DFT results

| formula | space group | case | functional | remark | result | measured |
|---|---|---|---|---|---|---|
| Nb₂V₃Mo | R-3m, rhombohedral | - | SevenNet-0 (machine-learned potential) | - | lowest zone-center optical phonon frequency (negative if imaginary) 53.18 1/cm | - |
| Sn3Pb2Si | P3m1 | on the lattice of Sn3Ge2Si | HSE06 | - | theoretical VBM–CBM gap 0.00 eV | - |
| In2Se | P63/mmc | - | HSE06 | doubtful: it includes the strain energy of another functional's geometry | formation energy -0.31 eV/atom | - |
| Ta₈In | I4/mmm, tetragonal | - | mBEEF | - | electronic DOS in a window of about ±0.2 eV centered on the Fermi energy 1.023 states/eV per atom | - |
| Mg₂AlSi₂ | Immm, orthorhombic | - | LDA | - | volume per atom 17.8 Å³ per atom | - |
| BaCa₃O₄ | Cmmm, orthorhombic | at p = 4.5 GPa | r²SCAN | - | volume per atom 15.1 Å³ per atom | - |
| InSe | C2/m, monoclinic | +2% strain applied along the [100] axis | rVV10 | doubtful: it relaxed to a cell whose proportions differ from the given one's by over 8% | strain energy 2.105 meV per atom; tension-positive uniaxial stress 1.231 GPa | - |
| CrC₂ | P6/mmm, hexagonal | with the lattice vectors of CrB₂ | LDA (VWN) | - | magnetization M 0.59 μB per atom | - |
| Ti2Co2Al | Immm | - | r²SCAN | - | volume per atom 13.6 Å³ per atom | - |
| InGa₂Al₂P₅ | I-4m2, tetragonal | - | r²SCAN | - | volume per atom 21.3 Å³ per atom | - |
| Sc₆WO₁₂ | R-3, rhombohedral | at p = 1.5 GPa | HSE06 | - | theoretical VBM–CBM gap 4.20 eV | - |
| TiNb₃Co₇Cu | R3m, rhombohedral | under uniaxial strain of -4.5% in the [11-20] direction, other dimensions fixed | r²SCAN | doubtful | strain energy 35.44 meV per atom | - |
| La₂FeCoO₆ | R-3, rhombohedral | -0.75% strain applied along the [0001] axis | r2SCAN+SOC | - | magnetization M 0.50 μB per atom | - |
| HgN₄H₈Cl₂ | C2/m, monoclinic | with the lattice vectors of ZnN₄H₈Cl₂ | GGA-PBEsol | - | theoretical VBM–CBM gap 2.78 eV | - |
| urea phase IV (CH₄N₂O) | - | at p = 1 GPa | TASK | - | theoretical VBM–CBM gap 6.82 eV | - |
| Fe₃N₂ | I4/mmm, tetragonal | ferromagnetic (100) planes stacked antiferromagnetically | GGA-PBEsol | - | volume per atom 8.8 Å³ per atom | - |
| Zr₃TiO₈ | Cmmm, orthorhombic | - | PBE0 | - | theoretical VBM–CBM gap 5.06 eV | - |
| ZnSb₂ | P-3m1, trigonal | with the lattice vectors of CdSb₂ | r²SCAN | - | average nearest-neighbor distance 3.035 Å; average Zn-site bond length (6 nearest neighbors) 3.064 Å | - |
| calcium titanate-type MgAl₂O₄ | - | under biaxial strain of +3.6% in the (001) plane, other dimensions fixed | HSE06 | - | theoretical VBM–CBM gap 6.18 eV | - |
| MoPt2S6 | C2/m | on the lattice of MoPt2Se6 | PBEsol+DMFT | - | theoretical VBM–CBM gap 0.00 eV | - |
| MgGeN2 | R-3m | on the lattice of MnGeN2 | r²SCAN | - | electronic DOS in a window of about ±0.4 eV centered on the Fermi energy 0.439 states/eV per atom | - |
| CuInSn₆ | R-3, rhombohedral | - | optB88-vdW | - | electronic DOS in a window of about ±0.2 eV centered on the Fermi energy 0.496 states/eV per atom | - |
| InBiTe | Pnma | - | PET-OMat-S (machine-learned potential) | doubtful: it relaxed to a cell whose proportions differ from the given one's by over 8% | formation energy -0.22 eV/atom | - |
| CuCoRhF₆ | P312, trigonal | up-up-down magnetic order | r²SCAN | doubtful: differences from other cells or methods may come from unequal k-meshes, smearings or other settings | energy relative to the state initialized with parallel spins -1.651 meV per Co atom | - |
| C22H4F8O2 | P-1 | - | HSE06+D3(BJ) | - | volume per atom 11.0 Å³ per atom | volume = 11.08 Å³/atom (296 K, diffraction) |
| Ta₄W | I4/m, tetragonal | - | r2SCAN+SOC | - | volume per atom 17.6 Å³ per atom | - |
| NiWO₄ | P2/c, monoclinic | +1.5% strain applied along the [010] axis | r²SCAN | - | electron effective mass 1.05 m0 | - |
| CdPbHg₄Zn₂Te₈ | Cm, monoclinic | - | r²SCAN | - | electron effective mass 0.08 m0 | - |
| Li₂TaBiO₆ | R3, rhombohedral | - | GGA-PBEsol | - | hole effective mass mh* harmonically averaged over directions 2.055 m0; arithmetic mean of the Voigt and Reuss shear moduli 81.86 GPa; E_Hill 199.6 GPa; elastic stiffness constant C11 213.1 GPa; elastic stiffness constant C12 51.54 GPa | - |
| PuGe3 | P4/mmm | - | GGA-PBEsol | - | theoretical VBM–CBM gap 0.00 eV | - |
| SnGe₃ | P3m1, trigonal | - | LAK | doubtful: it includes the strain energy of another functional's geometry | formation energy 0.14 eV/atom | - |
| A15 V₃Ga | - | - | rVV10 | - | electronic DOS in a window of about ±0.2 eV centered on the Fermi energy 1.858 states/eV per atom; spin polarisation in the vicinity of the Fermi level -2.14 % | - |